With PBEsol+D3, we obtain for the (100) surface of Zn4STe3 (I-42m) (11.8 Å film) a calculated band gap of 1.03 eV. With r²SCAN+SOC, we obtain for LaRh₄In₆(100) surface (I4̄2m, no. 121) (10.3 Å thick film) a calculated band gap of 0.00 eV. With DFT (LDA), we obtain for VCuAu (Ama2, no. 40) a calculated band gap of 0.00 eV. Calculations on CuPtSb(010) surface (Cmce, no. 64) (12.0 Å thick film) with DFT-r2SCAN yield a calculated band gap of 0.00 eV. With TASK, we obtain for SrO₂(100) surface (Immm, no. 71) (10.5 Å thick film) (remark: doubtful) a calculated band gap of 2.88 eV. Calculations on Sb2SSe2 (R3m) with HSE06+D3 yield a calculated band gap of 0.80 eV. When Sb2SSe2 (alloy, Pnma) is measured, the band gap is 1.25 eV (nanostructure, optical absorption). Calculations on FeNi₂(001) surface (I4₁/amd, no. 141) (10.5 Å thick film) with DFT-PBEsol yield a calculated band gap of 0.00 eV. Calculations on LaNiCu₂(001) surface (P1̄, no. 2) (18.0 Å thick film) with HSE12s yield a calculated band gap of 0.00 eV. Calculations on RhPd₄ (R3̄m, no. 166) with DFT-r2SCAN yield a calculated band gap of 0.00 eV. With DFT-r2SCAN, we obtain for LuCuO₃(100) surface (Pnma, no. 62) (9.1 Å thick film) a calculated band gap of 0.44 eV. Calculations on TiS3 (Cmcm) with DFT (LDA) (remark: doubtful: the gap is so narrow that the bands may be crossed or inverted) yield a calculated band gap of 0.05 eV. Measurements on TiS3 (P21/m) find a band gap of 1.0 eV. With DFT (LDA), we obtain for CaHf₄Zn₅(110) surface (P4/mmm, no. 123) (9.4 Å thick film) a calculated band gap of 0.00 eV. With DFT-HSE06, we obtain for the (010) surface of HgZnS2 (Cm) (7.9 Å film) a calculated band gap of 2.32 eV. With r²SCAN+D3(BJ), we obtain for GaAlTeS (P3m1) a calculated band gap of 1.28 eV. Calculations on CdHg₆SeTe₄S₂ (Cm, no. 8) with DFT-HSE06 yield a calculated band gap of 0.00 eV. Calculations on RhCo₂Ni(112̄0) surface (P3m1, no. 156) (5.1 Å thick film) with DFT-HSE06 yield a calculated band gap of 0.00 eV. With HSE12, we obtain for Sc₃SiTe₂ (C2/m, no. 12) a calculated band gap of 0.00 eV. With rev-vdW-DF2, we obtain for Al₃TeSe₃ (Pm, no. 6) a calculated band gap of 0.00 eV. Calculations on the (010) surface of Sc6Ir5Pt (Cmmm) (6.6 Å film) with DFT (LDA) yield a calculated band gap of 0.00 eV. With vdW-DF, we obtain for AlGeO₃(101̄0) surface (P3̄1m, no. 162) (16.8 Å thick film) a calculated band gap of 3.18 eV. Calculations on Cs₂KI₃(112̄0) surface (P3̄m1, no. 164) (5.2 Å thick film) with DFT-HSE06 yield a calculated band gap of 4.66 eV. With DFT-HSE06, we obtain for vacancy-ordered double perovskite Rb₂HfCl₆(111) surface (17.5 Å thick film) a calculated band gap of 5.61 eV. Calculations on MgGa₁₂(001) surface (Im3̄, no. 204) (11.6 Å thick film) with mTASK yield a calculated band gap of 0.00 eV. Calculations on the (110) surface of Ti2GaGe3 (Amm2) (7.7 Å film) with DFT-HSE06 yield a calculated band gap of 0.00 eV. With HSE12, we obtain for Mg₂VI₆ (C2/m, no. 12) a calculated band gap of 4.29 eV. With DFT-r2SCAN, we obtain for a slab cut parallel to the (100) plane of LaZnAs₂ (slab thickness of about 8 Å, indexed in the ordered cell, Zn atoms nearest the surface replaced with Cd) a calculated band gap of 0.00 eV. With DFT (LDA), we obtain for CoFe (Cmme, no. 67) a calculated band gap of 0.00 eV. When CoFe (phase not stated) is measured, the band gap is 0 eV (metallic, no gap). Calculations on Hf2WAl3 (R-3m) with N12 yield a calculated band gap of 0.00 eV. With BEEF-vdW, we obtain for a free-standing 2D crystal of Sn₃O₄ (P2₁/c, no. 14) (1-layer) a calculated band gap of 2.85 eV. In the lab, Sn3O4 (P21/c) shows a band gap of 2.61 eV (nanostructure, diffuse reflectance). Calculations on Sc₆Hf₃TiN₈ (Cm, no. 8) with DFT-HSE06 yield a calculated band gap of 0.00 eV. Calculations on CsZnCdBO₃Cl₂ (R3, no. 146) with DFT-HSE06 yield a calculated band gap of 4.75 eV. Calculations on RbMgCrBr₆(112̄0) surface (P312, no. 149) (13.3 Å thick film) with DFT-HSE06 yield a calculated band gap of 2.49 eV.